Calculated properties

Task: estimate the HSE result for alpha-strontium metasilicate ((100) in-plane biaxial strain of -0.8%).
Answer: calculated direct band gap 6.510 eV, strain energy E_s 0.953 meV atom⁻¹ and average in-plane stress (σ_xx + σ_yy)/2 (tensile > 0) -1.288 GPa

Task: estimate the r2SCAN+rVV10 result for ordered Si0.5Ge0.5 [#69] ((001) in-plane biaxial strain of -1%) (remark: doubtful: the gap is so narrow that the bands may be crossed or inverted).
Answer: calculated direct band gap 0.320 eV

Q: What does HSE give for ordered Si0.5Sn0.5 [#51] (P = 2 GPa)?
A: The calculated direct band gap is 0.286 eV.

Q: What does Hartree-Fock give for t-hafnium dioxide ((001) plane strained biaxially by -3.6%, remaining dimensions unchanged)?
A: The calculated direct band gap is 15.18 eV.
Experimentally, unstrained HfO2 (monoclinic, P21/c) has a smallest direct gap of 5.61 eV (powder, 300 K, diffuse reflectance).

Task: estimate the DD-RSH-CAM result for Rb2KCl3 [#164] (keeping the Rb2KBr3 lattice).
Answer: calculated direct band gap 8.482 eV

Q: What does SG4 give for Sn3SeS5 [P3m1]?
A: The calculated direct band gap is 1.305 eV.

Q: What does DFT-LDA give for ordered Ge0.5Si0.5C [#115] ((001) in-plane biaxial strain of +2%)?
A: The calculated direct band gap is 1.763 eV.

Q: What does r²SCAN give for LiBr2 [#2]?
A: The calculated direct band gap is 2.198 eV.

Q: What does HSE give for In7P2As5 [#160]?
A: The calculated direct band gap is 0.606 eV.

Q: What does r²SCAN give for Ca3Sn2PbSe6 [#12]?
A: The calculated direct band gap is 0.202 eV.

Q: What does HSE give for ScAl3N4 [P3m1] (-1% biaxial strain in the (0001) plane)?
A: The calculated direct band gap is 4.180 eV.

Q: What does DD-r2SCANH give for indium sulphide (In2S3) [#167] ((10-10) in-plane biaxial strain of +0.5%)?
A: The calculated direct band gap is 1.948 eV.
In experiments on unstrained In2S3 (β, tetragonal, spinel type, I41/amd), the smallest direct gap is 2.03 eV.

Task: estimate the HSE06+D3(BJ) result for MgSiO3 post-perovskite [Cmcm].
Answer: calculated direct band gap 7.187 eV
As measured, MgSiO3 (enstatite, Pbca) has a band gap of 8.8 eV (300 K, normal-incidence specular reflectance).

Task: estimate the DFT-LDA result for Bi3InS6 [#160] ((0001) in-plane biaxial strain of +1.5%).
Answer: calculated direct band gap 0.390 eV

Task: estimate the HSE result for InTaF6 [#225].
Answer: calculated direct band gap 4.780 eV

Task: estimate the TASK result for LaHBr2 [#160].
Answer: calculated direct band gap 5.098 eV